Simulation summary

At the rVV10 level, rhombohedral LuCo3 (No. 166) shows a spin moment of Lu of 0.16 μB and a spin moment of Co of 1.51 μB.
According to LDA, C15 LuFe2 (No. 227) has a spin moment of Lu of 0.15 μB and a spin moment of Fe of 1.39 μB. In experiments on it, the ordered moment is 1.67 μB (for Fe, polarized neutron scattering).
At the PBE level, Lu (P63/mmc) shows a spin moment of Lu of 0.00 μB.